1T-TiSe2 (No. 164)
functional: r2SCAN meta-GGA
aggregate shear modulus: 19.1 GPa
isotropic Young's modulus: 46.3 GPa
Poisson's ratio (polycrystalline average): 0.214
elastic stiffness c11: 112 GPa
elastic stiffness c12: 24.6 GPa
elastic stiffness c13: 6.4 GPa
observed: C11 120 GPa, C12 42 GPa (trigonal, single crystal, inelastic neutron scattering)

NaCl-type YS
functional: r2SCAN+rVV10
aggregate shear modulus: 49.6 GPa
isotropic Young's modulus: 128 GPa
Poisson's ratio (polycrystalline average): 0.293
elastic stiffness c11: 254 GPa
elastic stiffness c12: 28.1 GPa
elastic stiffness c13: 28.1 GPa
observed: shear modulus 48.9 GPa (from the elastic constants, on a single crystal), Young's modulus 125.5 GPa (single crystal, isotropic average of ultrasonic single-crystal elastic constants), Poisson's ratio 0.284 (NaCl type, polycrystal), C11 250 GPa, C12 20 GPa

PtHg2 (No. 123)
functional: BLYP
speed of sound for longitudinal waves: 2.49 km s⁻¹
v_T: 1.07 km s⁻¹
Debye characteristic temperature: 118 K
observed: Debye temperature 167 K (tetragonal, 199Hg Mössbauer recoil-free fraction)

HfAg (No. 129)
functional: r2SCAN, corrected for spin-orbit coupling
E_f: -0.11 eV atom⁻¹